tantalum nitride (TaN) (space group P6_3/mmc, #194), biaxially strained by -1.5% in the (0001) plane / r2SCAN meta-GGA / volume: 10.5 Å³ per atom [expt.: unstrained TaN (P63/mmc): volume 9.89 Å³/atom (diffraction)]
ZrPtS2Te2, 2D sheet / HSE06 hybrid DFT (remark: doubtful: the step to a band edge, which was taken from another method's bands, may not hold here) / ionization potential: 4.53 eV
Ni4GeSi3 (space group P2_1, #4), P = 6 GPa / DFT (PBEsol) / lattice constant a: 5.155 Å / lattice constant b: 5.523 Å / lattice constant c: 6.612 Å / density: 6.910 g/cm³ / mean distance to the nearest neighbour: 2.261 Å / shortest distance from Ge to its first shell of neighbours: 2.307 Å
Ba3Zr2Te7 (space group I4/mmm, #139) / SevenNet-0 (machine-learned potential) / volume: 37.7 Å³ per atom
Sr2TiSnO6 (space group Pmm2, #25) / DFT (PBE) / lowest optical phonon at the zone centre (negative if imaginary): -153.5 cm⁻¹ / mean electronic relative permittivity: 4.843 / long-wavelength refractive index (mean over directions): 2.201
La2ScAlO6 (space group P4/mmm) / DFT (PBEsol) / hole mass (harmonic mean over directions): 0.744 m_e / shear modulus (Hill average): 70.17 GPa / Young's modulus (Hill average): 187.0 GPa / elastic constant C11: 358.2 GPa / elastic constant C12: 97.19 GPa
zinc blende indium phosphide / PET-OMat-S+D3(BJ) (machine-learned potential) / volume: 25.6 Å³ per atom [expt.: volume 25.41 Å³/atom (diffraction)]
Ga2AlPAs2 (space group P3m1, #156), -2.4% strain applied along the [0001] axis / GW (G0W0 from LDA) / computed smallest direct gap: 1.120 eV
Zn2BiBr (space group R-3m, #166) / PBE+D3(BJ) / computed band gap: 0.00 eV
Sn4S7Se (space group Cm, #8), +2% strain applied along the [001] axis / PBE+D3(BJ) / energy relative to the unstrained cell: 2.996 meV/atom / uniaxial stress, positive in tension: 2.108 GPa
Cd3ZnTe2Se2 (space group Pm, #6), biaxially strained by -2.25% in the (001) plane / DFT (PBEsol) / volume: 28.7 Å³ per atom
SbTe2 (space group P-3m1, #164) / rev-vdW-DF2 / computed band gap: 0.00 eV
BiSb3Se6, 2D sheet, biaxial in-plane strain ε = +0.75% / WC / electron affinity: 5.25 eV
Y2Si3P4O3 (space group P-42_1m, #113) / SevenNet-0 (machine-learned potential) / elastic constant C44: 29.78 GPa / Poisson's ratio (Hill average): 0.344 / longitudinal speed of sound in a polycrystal: 6.010 km/s / transverse speed of sound in a polycrystal: 2.929 km/s / elastic Debye temperature: 371.0 K
Ti3Ni3Ga2B (space group Amm2, #38), biaxially strained by +2% in the (001) plane / DFT (PBEsol) / volume: 12.9 Å³ per atom
In3Ni2 (space group P-3m1) / DFT (PBEsol) (remark: doubtful: it includes the strain energy of another functional's geometry) / formation energy: -0.19 eV per atom [expt.: formation enthalpy -103.6 kJ/mol, or -0.2147 eV/atom (298.15 K, experimental value quoted from Schmid)]
stishovite (silica) (space group P4_2/mnm, #136), under uniaxial strain of +2.4% in the [110] direction, other dimensions fixed / HSE06@PBE / computed smallest direct gap: 6.822 eV [expt.: unstrained SiO2 (P42/mnm): optical gap 8.75 eV (single crystal, 290 K, optical absorption threshold)]
Cu2ZnSnS3Se (space group P1, #1), ordered P1 structure with 42% unlike-atom pairs / PBE+D3(BJ) (remark: doubtful: it includes the strain energy of another functional's geometry) / formation energy: -0.48 eV per atom
SnGeSi12 (space group R3m, #160) / r2SCAN meta-GGA (remark: doubtful: it includes the strain energy of another functional's geometry) / formation energy: 0.06 eV per atom
Be10ZnCdO12 (space group P1), +1% biaxial strain in the (010) plane / HSE06@PBE / computed smallest direct gap: 4.915 eV
L10 PtZn, biaxially strained by -1.2% in the (001) plane / DFT (PBE) / lattice constant a: 2.840 Å / lattice constant c: 3.603 Å / density: 14.88 g/cm³ / mean distance to the nearest neighbour: 2.698 Å / shortest distance from Pt to its first shell of neighbours: 2.698 Å / longest distance from Pt to its first shell of neighbours: 2.840 Å [expt.: unstrained PtZn (P4/mmm): a = 2.864, c = 3.51 Å (diffraction)]
WMoS3Te (space group P3m1, #156) / PET-OMat-S+D3(BJ) (machine-learned potential) (remark: without LO-TO splitting) / highest zone-center phonon frequency: 449 cm⁻¹
In2NSb (space group Cm) / PET-MAD-S 1.6 (machine-learned potential) / volume: 23.4 Å³ per atom
NaLiNbO2 (space group P3m1) / WC / density of states within about 0.2 eV of the Fermi level: 0.355 states/eV per atom